DFT results

At the DFT (r2SCAN) level, NbAl3Ca3Si2O14 [P321] shows a mean atomic volume of 11.9 A^3/atom.
According to r2SCAN+rVV10, the (0 0 1) Ruddlesden-Popper SnBa2O4 surface [I4/mmm] has an ionization potential of 3.89 eV.
According to DFT (r2SCAN), SnAuTi6 [Pm-3] has a mean atomic volume of 17.1 A^3/atom.
According to DFT (r2SCAN), HfThN2 [R-3m] has a theoretical density of 12.95 g/cm^3, an E_compound − E_competing phases of 22 meV per atom, a cohesive energy E_c of 7.27 eV atom⁻¹ and a D(E_F) of 0.26 per eV per atom.
According to DFT (r2SCAN), Ti3O2 [R-3c] has a bulk modulus B_0 of 216 GPa.
At the r2SCAN+U level, Mn3Ni2O8 [R-3m] shows a bulk modulus B_0 of 122 GPa.
At the DFT (r2SCAN) level, InAg5Na [I-4m2] shows a mean atomic volume of 19.8 A^3/atom.
According to DFT (r2SCAN), the (10-12) Sn3Y5 surface [P6_3/mcm] has a vacuum work function of 3.64 eV.
According to DFT (r2SCAN), the (111) surface of AcB6 [Pm-3m] has a surface energy of 1.55 J/m^2.
At the DFT (r2SCAN) level, Y6TeO12 [R-3] shows a theoretical density of 5.49 g/cm^3, an E_compound − E_competing phases of -42 meV per atom and a cohesive energy E_c of 6.62 eV atom⁻¹.
At the r2SCAN+U level, the (1 1 0) CrVO4-type TiPO4 surface shows an energy of adsorption E_ad of H bound to an anion of -0.43 eV.
According to hybrid DFT (HSE06), AlAgTe2 [I-42d] has a calculated band gap E_g of 2.09 eV. Experimentally, AlAgTe2 (I-42d) has a band gap of 2.2 eV (chalcopyrite).
At the r2SCAN+rVV10 level, Bi4O7 [P-1] shows a bulk modulus B_0 of 91 GPa. Experiment gives it a bulk modulus of 101 GPa (synchrotron powder XRD in a diamond anvil cell).
At the r2SCAN+U level, Cu32Cd15PtO64 [C2] (remark: the magnetic order is undecided) shows a largest atomic magnetic moment of 0.55 μ_B, a μ_0M of 0.00 T and a ferromagnetic stabilization energy relative to the lowest competing magnetic order of -1 meV per magnetic atom.
At the DFT (r2SCAN) level, Cu2ZnSnS4 [I-4] shows a mean atomic volume of 19.8 A^3/atom. In experiments on it, the volume is 20.02 Å³/atom (293 K, diffraction).
At the DFT (r2SCAN) level, Fe3Mn13 [P4/mmm] shows a surface energy of the most stable facet and termination of 1.86 J/m^2.